Calculated properties

* cubic HgLiP in No. 216, +1% biaxial strain in the (111) plane: DFT-PBE strain energy per atom 1.252 meV/atom, mean in-plane stress σ∥ (positive = tensile) 1.048 GPa
* tetragonal SnTi2Pb3O9 in No. 123: revPBE me* 0.75 mₑ
* monoclinic Sn3MgO4 in No. 8: DFT-r2SCAN mean atomic volume 17.3 Å^3/atom
* tetragonal Pd6PtCo7 in No. 123: MS2 electronic density of states near the Fermi level (within about 0.4 eV) 0.676 states/eV per atom, spin polarization around the Fermi energy -51.99 %, highest spin moment of any atom 2.061 μB
* BaHgGeSe4 in Ama2, +3.6% shear strain between [001] and [010]: DFT (LDA) calculated minimum direct band gap 1.230 eV; vs observed: unstrained BaHgGeSe4 (Ama2): band gap = 2.49 eV (powder)
* Hf2PtS4Se2 in P-3m1: r²SCAN+rVV10 (remark: doubtful: it includes the strain energy of another functional's geometry) E_f -1.31 eV/atom
* tetragonal VZr2TiN4 in No. 99: MACE-MPA-0 (machine-learned potential) stiffness matrix element C44 84.16 GPa
* In5BN4P2 in P3m1: DFT-PBEsol E_f 0.01 eV/atom
* trigonal P2O3 in No. 164: DFT-PBEsol (remark: doubtful) mean atomic volume 16.9 Å^3/atom; vs observed: P2O3 (P21/m): volume = 16.60 Å³/atom (diffraction)
* orthorhombic TiTaO4 in No. 65, on the lattice of TaNbO4: DFT-PBE magnetic moment 0.09 μ_B/atom
* tetragonal Ir2ThSi2 in No. 129, -1.5% biaxial strain in the (001) plane: DFT-PBEsol minimum optical phonon frequency ω_min at the Γ point (imaginary modes negative) 81.58 1/cm
* cubic GeTe in No. 225: PET-OMat-S (machine-learned potential) mean atomic volume 27.0 Å^3/atom; vs observed: volume = 27.16 Å³/atom (diffraction)